compound & space group & case & method & average volume per atom [Å3/atom] & experiment \\
\hline
UAs2O6 & P-3m1 & - & DFT (PBEsol) & 11.7 & - \\
Mg3BN3 & P63/mmc & - & hybrid DFT (HSE06) & 12.4 & volume 12.46 Å³/atom (diffraction) \\
Mg3Pd4In2 & P-3m1 & - & HSEsol & 16.6 & - \\
V5Mo3 & P4/mmm & +2.4% uniaxial strain along [001] & DFT (r2SCAN) & 14.2 & - \\
Pt$_2$ZnIn$_2$ & P$\bar{3}$m1, No. 164 & at 8 GPa & HSEsol & 17.2 & - \\
CsErTe$_2$ & R$\bar{3}$m, No. 166 & - & DFT (PBEsol) & 38.0 & - \\
TiGeO$_4$ & Cm, No. 8 & - & PBEsol+U & 11.7 & - \\
CsCl-type BaO & Pm$\bar{3}$m, No. 221 & - & rigid-ion Morse (force field) & 17.9 & - \\